How well do first-principles methods describe MgH4C4O6 (I222)?

### Volume
| source | value | notes |
|---|---|---|
| DFT (r2SCAN) | 8.82 Å³/atom | calculated |
| measured | 9.49 Å³/atom | 273 K, diffraction |